DFT results

* MnS in P63/mmc: PET-OMat-S (machine-learned potential) V/N 15.1 Å³/atom; vs experimental value: MnS (F-43m): volume 21.95 Å³/atom (diffraction)